DFT results

HSE06 predicts that RbSrCO3F [P-6m2] (+2% biaxial strain in the (10-10) plane, other dimensions held) has a computed bandgap energy of 5.8 eV. r²SCAN predicts that SnGe [No. 51] (P = 2 GPa) has a maximum first-shell bond length around tin of 2.756 Å and a dilatation ΔV/V of -3.393 %. r²SCAN+D3(BJ)-ATM gives BeO2 (beryllium peroxide) [No. 205] (ε_biax = -1% in the (001) plane) (remark: without LO-TO splitting) a maximum zone-center phonon frequency (no LO-TO splitting) of 980 cm⁻¹. GFN1-xTB (tight binding) predicts that GeGa2O4 [No. 40] (ε_biax = +2% in the (010) plane) has an energy relative to the unstrained structure of 5.343 meV per atom and a mean in-plane normal stress in the tension-positive convention of 2.694 GPa. PET-OMAD-S+D3(BJ) (machine-learned potential) gives MgZn2SeTe2 [No. 44] a volume per atom of 27 Å^3/atom. LDA predicts that BaGa4 [I4/mmm] has a volume per atom of 21 Å^3/atom. In the lab, it shows a volume of 22.48 Å³/atom (diffraction). r²SCAN predicts that anti-ThCr2Si2-type Gd2BiO2 (ε_biax = +2% in the (001) plane) has a total magnetic moment per atom of 2.8 Bohr magnetons per atom. GGA-PBEsol predicts that HfTiV4Mn6 [I4/mmm] has a total magnetic moment per atom of 0.1 Bohr magnetons per atom. GGA-PBEsol gives CsTlPb2Cl6 [No. 146] an E_f of -1.3 eV atom⁻¹. PET-OMat-S (machine-learned potential) gives Sc6AlGaSi4 [No. 12] an E_f of -0.7 eV atom⁻¹. HISS gives Na2AgTlBr6 [R3] a volume per atom of 30 Å^3/atom. MACE-MPA-0 (machine-learned potential) predicts that Hf2SnBiSb2 [No. 8] has a volume per atom of 24 Å^3/atom. GGA-PBEsol predicts that TiCo2Pt [No. 123] (-2.25% biaxial strain in (001), no Poisson relaxation) (remark: doubtful: the cells may be in different spin or electronic states, so their differences needn't come from the stated change) has a total magnetic moment per atom of 0.0 Bohr magnetons per atom. MACE-MPA-0 (machine-learned potential) predicts that HfZr2N [No. 5] (under uniaxial strain of -0.5% in the [100] direction) has a lowest zone-center optical phonon frequency (negative if imaginary) of 76.85 cm⁻¹. HSE06 predicts that TaRh2Cu [No. 47] has a volume per atom of 14 Å^3/atom. GGA-PBEsol predicts that Fe4HfSi3 [No. 123] (ε_biax = -3% in the (001) plane) has a volume per atom of 11 Å^3/atom. r²SCAN predicts that Pd2B [No. 140] has an electronic density of states near the Fermi level (within about 0.4 eV) of 0.364 states/eV per atom and a Γ-point frequency of the computational cell's topmost phonon branch of 272.8 cm⁻¹. PET-OMAD-S (machine-learned potential) gives ZrRhAl5 [No. 123] a lowest zone-center optical phonon frequency (negative if imaginary) of 143.0 cm⁻¹. r²SCAN gives CsInBr2 [No. 166] (ε_biax = +2.25% in the (0001) plane) a computed minimum direct energy gap of 3.219 eV. GGA-PBEsol predicts that Mg5Y [No. 65] (sheared by +1.2% between the [001] and [100] axes) (remark: without LO-TO splitting) has a maximum zone-center phonon frequency (no LO-TO splitting) of 234 cm⁻¹. AM05 predicts that MnTe5 [P2/m] has an E_f of 0.0 eV atom⁻¹. r²SCAN+rVV10 predicts that VHfS3Se [No. 156] has a lowest zone-center optical phonon frequency (negative if imaginary) of 22.39 cm⁻¹. GGA-PBEsol gives YRh2PtB [No. 123] a C33 of 390.3 GPa, a C44 of 59.30 GPa, a Poisson's ratio from the Hill-averaged bulk and shear moduli of 0.317, an isotropic aggregate VP of 5.279 km s⁻¹, a transverse sound velocity vt of the polycrystalline aggregate of 2.735 km s⁻¹ and an elastic Debye temperature θD of 372.6 K. optB86b-vdW predicts that ZrNbRu2 [No. 123] has a volume per atom of 16 Å^3/atom. GGA-PBEsol gives Sc2ZnAl3 [No. 166] (ε_biax = -0.75% in the (0001) plane) a volume per atom of 17 Å^3/atom. M11 predicts that YTl2BiSeS3 [Pm] has a computed minimum direct energy gap of 6.150 eV. GGA-PBEsol predicts that SrZrAu2Zn2 [No. 164] has a volume per atom of 21 Å^3/atom. MACE-MPA-0 (machine-learned potential) predicts that Li2CdSnTe3Se [Cm] has a volume per atom of 32 Å^3/atom. r²SCAN predicts that NiAs-type SnCu has a volume per atom of 19 Å^3/atom. Measurements on it find a volume of 19.33 Å³/atom (diffraction). rVV10 gives ScRh3 [Pm-3m] a lowest zone-center optical phonon frequency (negative if imaginary) of 147.3 cm⁻¹. GGA-PBEsol predicts that Sc3PdGa5 [No. 189] has a B0 of 107 GPa. HSE06 gives TaNbP2 [No. 25] a computed bandgap energy of 0.0 eV.